First-principles data

crystal, symmetry, case, theory, calculated bandgap [eV], experiment
mercury monobromide (HgBr), I4/mmm, -0.8% uniaxial strain parallel to [100], optB88-vdW, 1.8, -
Lu2SbBi, R-3m, -, DFT-PBEsol, 0.0, -
Ge5Si9, R3m, -1.5% uniaxial strain parallel to [0001], DFT (LDA), 0.3, -
PtOTe, P3m1, -, HSE06+SOC, 0.0, -
zirconium(IV) oxide (ZrO2), P42/nmc, -1% uniaxial strain parallel to [100], DFT-PBEsol, 4.0, "unstrained ZrO2 (tetragonal, P42/nmc): band gap = 5.8 eV"
gallium mononitride (GaN), P63/mmc, -, GW (G0W0@PBE), 2.4, "GaN (wurtzite, P63mc): band gap = 3.4 eV (optical)"
Hg4CdSeTe4, I-4, -, SCAN, 0.0, -
SiGe, Pmm2, +3% biaxial strain in the (001) plane, DFT-r2SCAN, 0.3, "Si0.5Ge0.5 (alloy, amorphous): optical gap = 1.45 eV (film, hydrogenated a-Si,Ge:H, about 50 at.% Ge, glow discharge, Tauc plot)"
SnHfO4, P-4m2, at a pressure of 5 GPa, GW (G0W0@PBE), 3.2, -
PbAg2GeTe4, Ama2, -0.8% biaxial strain parallel to (001), HSE06@PBE, 1.0, -
Si5C3, P-43m, -, DFT-HSE06, 0.0, -
SnTiSr2O6, Fm-3m, -, DFT-r2SCAN, 3.6, -